DFT results

crystal; space group; system; method; remark; maximum zone-center phonon frequency (no LO-TO splitting) [cm^-1]; observed
B1 barium monosulfide; -; at 1.5 GPa; GGA-PBEsol; without LO-TO splitting; 155; BaS (Fm-3m) at ambient pressure: highest zone-centre phonon = 150 cm⁻¹ (infrared reflection TO mode)
Li2PdAl; F-43m; -; LDA; without LO-TO splitting; 448; -
FeAs2 (iron diarsenide); Pnnm, orthorhombic; -3% uniaxial strain along [100]; GGA-PBEsol; without LO-TO splitting; 357; -
antifluorite dilithium sulfide; -; -1% uniaxial strain along [111]; GGA-PBEsol; without LO-TO splitting; 393; unstrained Li2S (Fm-3m): highest zone-centre phonon = 373 cm⁻¹ (powder, Raman spectroscopy)